First-principles data

According to DFT-PBE, Ga2AlSbAs2 (P3m1) (-3% uniaxial strain along [11-20]) (remark: without LO-TO splitting) has a top zone-centre optical mode of 358 cm^-1.
According to DFT-PBE, Ti<sub>3</sub>ZrSi<sub>4</sub> (Pm) (+2.4% biaxial strain in the (100) plane, other dimensions held) has a DOS within ~0.2 eV of E<sub>F</sub> of 0.329 states/eV per atom, a strain energy of 18.21 meV atom⁻¹ and an average in-plane stress (tensile positive) of 7.325 GPa.
According to PET-OMat-S (machine-learned potential), PtMnTe<sub>2</sub> (Imm2) has a Hill-averaged shear modulus G<sub>H</sub> of 16.78 GPa and a Hill Young's modulus E<sub>H</sub> of 46.60 GPa.
At the DFT-PBE level, Bi<sub>2</sub>Cu<sub>3</sub>Ag<sub>3</sub> (Pmm2) (+3% biaxial strain in the (001) plane) shows a calculated bandgap energy of 0.00 eV.
According to SevenNet-l3i5 (machine-learned potential), FeCrB<sub>2</sub> (I4<sub>1</sub>md) (remark: without LO-TO splitting) has a top zone-centre optical mode of 757 cm^-1.
At the PBE+D3(BJ) level, InGa3Se2S2 (P3m1) (+1.2% biaxial strain in the (0001) plane) shows an a of 3.799 Å, a c-axis lattice parameter of 15.79 Å, a D<sub>calc</sub> of 4.593 g/cc, a mean nearest-neighbor separation of 2.472 Å, a minimum first-shell distance around Se of 2.489 Å and a largest Se–ligand distance in the first coordination shell of 2.491 Å.
According to SevenNet-l3i5 (machine-learned potential), cubic BiRb<sub>3</sub> has a mean atomic volume of 47.9 Å3/atom.
At the GFN1-xTB (tight binding) level, titanium mononitride (TiN) (P6<sub>3</sub>/mmc) shows a mean atomic volume of 9.8 Å3/atom. When TiN (Fm-3m) is measured, the volume is 9.49 Å³/atom (diffraction).
At the DFT-r2SCAN level, Al<sub>4</sub>Ba (I4/mmm) shows an a of 4.567 Å, a c-axis lattice parameter of 11.30 Å, a D<sub>calc</sub> of 3.454 g/cc and a mean nearest-neighbor separation of 2.868 Å. In the lab, it shows a = 4.566, c = 11.278 Å (body-centred tetragonal Al4Ba type) and a density of 3.54 g/cm³ (X-ray density).
At the DFT-PBE level, Ni<sub>3</sub>PtFe (I4mm) (-1% biaxial strain in the (001) plane) shows a net spin moment of 0.97 μB/atom.
At the DFT-r2SCAN level, MgSeO (R3) (remark: doubtful: it includes the strain energy of another functional's geometry) shows a ΔH<sub>f</sub> of -1.51 eV per atom.
At the DFT-PBEsol level, TaScSr<sub>2</sub>O<sub>6</sub> (R-3) shows an ε<sub>s</sub> of 46.3.
According to DFT-r2SCAN, CoFeB<sub>2</sub> (I-4m2) has a DOS within ~0.2 eV of E<sub>F</sub> of 0.310 states/eV per atom, a spin polarisation in the vicinity of the Fermi level of -34.68 % and a largest single-site spin moment (m<sub>max</sub>) of 1.990 μ_B.
According to DFT-PBE, HZO (HfZrO<sub>4</sub>) (R-3m) has a calculated bandgap energy of 3.44 eV.
At the DFT-PBE level, Ba3Al3SiGe2 (R32) (+4.5% biaxial strain in the (0001) plane, other dimensions held) shows a DOS within ~0.2 eV of E<sub>F</sub> of 0.600 states/eV per atom and an average in-plane stress (tensile positive) of 4.441 GPa.
At the DFT-PBEsol level, KLaSn2O6 (P4/mmm) (+6.75% shear strain between [110] and [001]) shows a calculated bandgap energy of 1.47 eV.